DFT results

In experiments on ZnO (P63mc), the band gap is 3.2 eV (300 K).
Q: What does DFT-LDA give for wurtzite ZnO (P63mc)?
A: The computed band gap is 0.70 eV.

Task: estimate the DFT-LDA result for AlSn (P3m1, trigonal).
Answer: computed band gap 0.00 eV

Q: What does DFT-LDA give for TaSiAs (P4/nmm, tetragonal) (ε_biax = -0.5% in the (001) plane)?
A: The computed band gap is 0.00 eV.

Task: estimate the PBE+D2 result for Mg₃ZnO₄ (P4/mmm, tetragonal) (-1.2% axial strain in the [001] direction).
Answer: computed band gap 2.55 eV

Q: What does DFT (r2SCAN) give for Sr₃ZrHfTiO₉ (Amm2, orthorhombic) (at p = 20 GPa)?
A: The computed band gap is 3.40 eV.

Task: estimate the DFT (r2SCAN) result for BaMoSb₂ (I4/mmm, tetragonal).
Answer: computed band gap 0.00 eV

Measurements on In2O3 (R-3c) find an optical gap of 3.7 eV (corundum (α)).
Q: What does HSE06@PBE give for rhombohedral indium sesquioxide?
A: The computed band gap is 2.44 eV.

Q: What does DFT (r2SCAN) give for Pb₅S₂Se₃ (C2/m, monoclinic)?
A: The computed band gap is 0.68 eV.

Task: estimate the optB88-vdW result for InBN2 (P-6m2).
Answer: computed band gap 0.00 eV

Q: What does DFT (PBE) give for Hf₂ZrTiO₈ (P-42m, tetragonal) (ε_biax = -1% in the (001) plane)?
A: The computed band gap is 3.45 eV.

In the lab, Ba2ZrTiO6 (alloy, Pm-3m) shows a band gap of 3.3 eV (diffuse reflectance).
Task: estimate the PBE0 result for Ba2ZrTiO6 (P4/mmm).
Answer: computed band gap 4.48 eV

In the lab, Nb2O5 (phase not stated) shows a band gap of 3.4 eV (n-type).
Q: What does DFT (PBE) give for B-niobia?
A: The computed band gap is 2.62 eV.

Experimentally, SiO2 (phase not stated) at ambient pressure has a band gap of 9.0 eV (300 K).
Task: estimate the HSE06@PBE result for SiO2 (Ima2) (at 16 GPa).
Answer: computed band gap 7.58 eV

Measurements on Ga2AlN3 (alloy, P63mc) find a band gap of 4.09 eV (film, photoluminescence peak).
Q: What does LDA+SOC give for Ga₂AlN₃ (P3m1, trigonal)?
A: The computed band gap is 2.49 eV.

When unstrained Mg2Sn (antifluorite, Fm-3m) is measured, the band gap is 0.21 eV (298 K).
Task: estimate the DFT (r2SCAN) result for magnesium stannide (Mg₂Sn) (Fm-3m, cubic) (constrained to the Mg₂Pb lattice) (remark: doubtful: the gap is so narrow that the bands may be crossed or inverted).
Answer: computed band gap 0.13 eV

Task: estimate the PW91 result for SrPbBi4O8 (Amm2).
Answer: computed band gap 1.00 eV